First-principles data

YbAs [Fm-3m] was studied in rVV10, where its spin moment of Yb equals 0.00 μB. Experimentally, it has an ordered moment of 0.85 μB (rock salt, for Yb, earlier experiment).